DFT results

the (100) CdPd₂Dy₂ surface (P4/mbm) (3.8 Å thick) was studied in PET-OMat-S (machine-learned potential), where its surface energy equals 1.13 J m⁻².
Within HSE06 hybrid DFT, Mg-site Al (Al_Mg) in AuMgCa₄ (F4̄3m) (substitution level 1/4) is found to have an energy of substitution of -0.17 eV.
the (100) NiEuGe₃ surface (I4mm) (8.6 Å thick) was studied in r2SCAN meta-GGA, where its total magnetic moment per atom equals 1.36 μB per atom.
The (11-20) surface of Au2Sb (P63/mmc) (10.4 Å film) was studied in HSE06 hybrid DFT (remark: doubtful), where its electronic DOS in a window of about ±0.2 eV centered on the Fermi energy equals 0.463 states/eV per atom.
Within r2SCAN meta-GGA, MoW₅ (P4/mmm) is found to have a lattice parameter a of 3.163 Å, a unit cell dimension c of 9.509 Å, a ρ_calc of 17.72 g/cc, a ⟨dNN⟩ of 2.740 Å and a shortest interatomic distance of 2.738 Å.
the (110) Al₃Ni₂V surface (P4/mmm) (3.9 Å thick) was studied in MACE-MPA-0 (machine-learned potential), where its surface energy equals 1.66 J m⁻².
Within MACE-MPA-0 (machine-learned potential), BaPdGeSi2 (I4mm) is found to have a Hill-averaged shear modulus GH of 38.18 GPa, a Hill Young's modulus EH of 98.50 GPa, a single-crystal elastic constant C11 of 131.1 GPa, a single-crystal elastic constant C12 of 50.58 GPa, a single-crystal elastic constant C13 of 53.87 GPa and a single-crystal elastic constant C33 of 124.7 GPa.
La-site Y (Y_La) in Ga₃ZnAu₄La₂ (C222) (substitution level 1/6) was studied in HSE06 hybrid DFT, where its electronic DOS in a window of about ±0.4 eV centered on the Fermi energy equals 0.439 states/eV per atom.
The (100) surface of Na2BaSiSe4 (I-42m) (7.4 Å film) was studied in DFT (PBEsol), where its surface energy equals 0.32 J m⁻².
Within v2-sregTM, Sn₂S₂SeTe (Pm) (remark: doubtful: the gap is so narrow that the bands may be crossed or inverted) is found to have a calculated E_gap of 0.09 eV.
Zr₅BSn₃ (P6₃/mcm) was studied in r2SCAN meta-GGA, where its lattice parameter a equals 8.547 Å and its unit cell dimension c equals 5.831 Å.
Within vdW-DF3-opt2, Ga₂Pt₂Ca (P4/nmm) (remark: doubtful: it includes the strain energy of another functional's geometry) is found to have a ΔHf of -0.86 eV per atom.
As substituting for Bi in Bi2OS2 (Ibam) (1 in 12) was studied in HSE06 hybrid DFT, where its lattice parameter a equals 7.087 Å, its b equals 11.36 Å, its unit cell dimension c equals 5.754 Å, its average nearest-neighbor distance at the 2-coordinate dopant site equals 1.789 Å and its ΔV_atom/V_atom equals 3.586 %.
Within DFT (PBEsol), the (100) Pd₂CaGeSi surface (I4mm) (4.2 Å thick) (remark: doubtful) is found to have an electronic DOS in a window of about ±0.2 eV centered on the Fermi energy of 0.637 states/eV per atom.
The neutral Br vacancy (V_Br) (2-fold site) in potassium tribromide (R3̄m) (in the bromine-rich limit, using a cell of 32 atoms) was studied in r²SCAN+D4 (remark: doubtful: it includes the strain energy of another functional's geometry), where its energy of formation equals 1.53 eV.
Within MACE-MPA-0 (machine-learned potential), the neutral Pd vacancy (V_Pd) (site 1 of 6) in In₄AuPd₁₅ (P4/mmm) (40-atom supercell, elemental reference states) is found to have an energy of formation of 1.07 eV.
Within SG4, the (112̄0) AgIrLa₂ surface (R3̄m) (8.4 Å thick) is found to have an E_vac − EF of 3.14 eV.
Y-site Zr (Zr_Y) (18-fold site) in Cu₅Pd₅Y₂ (Pmmm) (substitution level 1/4) was studied in mBEEF (remark: doubtful: it includes the strain energy of another functional's geometry), where its energy of substitution equals 1.38 eV.
Within r2SCAN meta-GGA, the neutral Ba vacancy (V_Ba) (next to 8 Ba, 3 Ga and 4 Ge) in Ga₃Ba₄Ge (Pmm2) (32-atom simulation cell) is found to have an electronic DOS in a window of about ±0.4 eV centered on the Fermi energy of 0.782 states/eV per atom.
Bi-site Ge (Ge_Bi) in demicheleite-(Cl) (bismuth sulfochloride) (substitution level 1/8) was studied in HSE06+D3(BJ), where its calculated E_gap (HOMO-LUMO) equals 1.421 eV, its total spin moment ms of the cell equals 1 μ_B and its highest spin moment of any atom equals 0.297 μ_B.
Within HSE06 hybrid DFT, the (110) Al₂Pd surface (Fm3̄m) (14.6 Å thick) (remark: doubtful: it includes the strain energy of another functional's geometry) is found to have a surface energy of 1.36 J m⁻².
Pt₄ThLaSi₄ (Cmmm) was studied in r²SCAN+SOC, where its mean atomic volume equals 18.1 Å3/atom.
Within PET-OMAD-S+D3(BJ) (machine-learned potential), BiKSSe (R3m) (remark: without LO-TO splitting) is found to have a highest Γ-point phonon frequency of 235 cm^-1.
Within MACE-MPA-0+D3(BJ) (machine-learned potential), HfZrTi6Pd8In4Sb4 (C2) is found to have a speed of sound (shear waves, polycrystal) of 2.132 km s⁻¹ and a Debye temperature ΘD from the average sound velocity of 265.1 K.
Within DFT (PBEsol), the (100) surface of Ag2GeSSe2 (Cmc21) (12.1 Å film) is found to have an E_vac − E_VBM of 5.35 eV.
Within HSE06 hybrid DFT, the neutral Na vacancy (V_Na) in Be₂LiNaP₂ (P3̄m1) (54-atom simulation cell) (remark: doubtful: the k-mesh, or the interpolation on it, may be too coarse) is found to have a calculated max. energy gap near EF of 2.271 eV.
the (001) ScNdGe surface (I4/mmm) (7.9 Å thick) was studied in PBEsol+SOC, where its electronic DOS in a window of about ±0.2 eV centered on the Fermi energy equals 2.900 states/eV per atom, its highest spin moment of any atom equals 3.197 μ_B and its largest orbital moment magnitude on any atom equals 2.869 μ_B.
In the lab, CuWO4 (P-1) shows a volume of 11.02 Å³/atom (diffraction). Within HSE06 hybrid DFT, triclinic copper tungstate (remark: not the ground state) is found to have a mean atomic volume of 11.4 Å3/atom.
When GeTe2 (cubic) is measured, the optical gap is 0.7 eV (film, annealed at 200 °C, crystallised, some Te-Te bonds, Tauc plot). Within HSE06 hybrid DFT, the (001) germanium ditelluride surface (C2/c) (11.5 Å thick) is found to have a calculated E_gap of 1.17 eV.
Measurements on Lu2Ge2O7 (P41212) find a volume of 12.43 Å³/atom (diffraction). Within MACE-MPA-0 (machine-learned potential), pyrochlore Lu2Ge2O7 (Fd-3m) is found to have a mean atomic volume of 11.0 Å3/atom.
Within DFT (PBEsol), Ni₇PdGe₂Si₆ (Pm) is found to have an electronic DOS in a window of about ±0.4 eV centered on the Fermi energy of 0.293 states/eV per atom.
Within MGGAC, CuAlSeTe (I212121) is found to have a calculated E_gap of 1.71 eV.